Computed values

DFT (PBEsol) run on Nb₂MoN₃ [P-3m1] finished: DOS within ~0.2 eV of EF = 0.569 states/eV per atom
PET-MAD-S 1.6+D3(BJ) (machine-learned potential) run on PtTiRb₄H₁₂ [P-3m1] finished: min. optical phonon freq. at Γ (imag. as negative) = 50.59 cm-1
DFT (PBE) run on ordered Zn₀.₅Hg₀.₅S [P-4m2], ε_[100] = +0.75%, uniaxial finished: E(ε) − E(0) = 0.252 meV/atom, σ (uniaxial, tension positive) = 0.430 GPa
CHGNet 0.3.0 (machine-learned potential) run on TiCrCN [Cm], external pressure of 3 GPa finished: mean atomic volume = 9.1 Å3/atom
DFT (PBEsol) run on Ti3AuC [Pm-3m] finished: incompressibility = 187 GPa
DFT (r2SCAN) run on L12 PtFe₃ [Pm-3m] (remark: without LO-TO splitting) finished: highest phonon wavenumber at q = 0 (without LO–TO splitting) = 274 cm-1
PET-OMat-S (machine-learned potential) run on Ti₂CoMgO₆ [R3], ε_[1-100] = +3.6%, uniaxial finished: E(ε) − E(0) = 8.746 meV/atom, σ (uniaxial, tension positive) = 7.308 GPa
rSCAN run on In₂Te₃, two-dimensional crystal, in the unit cell of Sb₂Te₃ (remark: doubtful) finished: work function Φ = 5.77 eV
DFT (PBEsol) run on ordered Hf₀.₂₅Zr₀.₂₅Ti₀.₅O₂ [P2] finished: lattice parameter along the a axis = 5.467 angstrom, cell parameter along the b axis = 5.481 angstrom, lattice parameter c = 5.744 angstrom, ρ = 5.391 g/cm^3, average nearest-neighbor distance ⟨dNN⟩ = 1.946 angstrom, lattice parameter β (conventional cell) = 118.0 degrees
PET-OMAD-S (machine-learned potential) run on Zn₄NSbBr₂ [I-4m2] (remark: without LO-TO splitting) finished: highest phonon wavenumber at q = 0 (without LO–TO splitting) = 650 cm-1
hybrid DFT (HSE06) run on GeSSe, two-dimensional crystal, biaxial strain ε∥ = +1.5% (remark: doubtful) finished: CBM depth below vacuum = 5.72 eV
DFT (PBE) run on cubic CdF₂, (111) plane strained biaxially by -2% finished: lattice parameter along the a axis = 5.476 angstrom, ρ = 6.093 g/cm^3, average nearest-neighbor distance ⟨dNN⟩ = 2.348 angstrom, shortest Cd–X distance (X in the first shell) = 2.348 angstrom, longest Cd bond length in the first coordination shell = 2.439 angstrom, strain along the (111) plane normal = 3.095 %; vs observed: unstrained CdF2 (Fm-3m): a = 5.388 Å, density 6.3 g/cm³ (298 K)
DFT (LDA) run on YP [Fm-3m] finished: mean atomic volume = 21.4 Å3/atom; vs observed: volume 22.57 Å³/atom (diffraction)
DFT (PBEsol) run on ScCdInO4 [R3m], at 7.5 GPa finished: min. optical phonon freq. at Γ (imag. as negative) = 49.13 cm-1
GFN1-xTB (tight binding) run on NiCoSi₂ [Pmn2₁] finished: mean atomic volume = 12.8 Å3/atom
rev-vdW-DF2 run on Al₂NP [P-6m2] finished: mean atomic volume = 16.7 Å3/atom